Calculated properties

Crystal, Space group, Case, Method, Computed band gap [eV], observed
alpha-SnO, P4/nmm, "sheet, 1 layer", rev-vdW-DF2, 3.02, "SnO (P4/nmm): optical gap 4.2 eV (nanostructure, 1 layer, electron energy-loss onset)"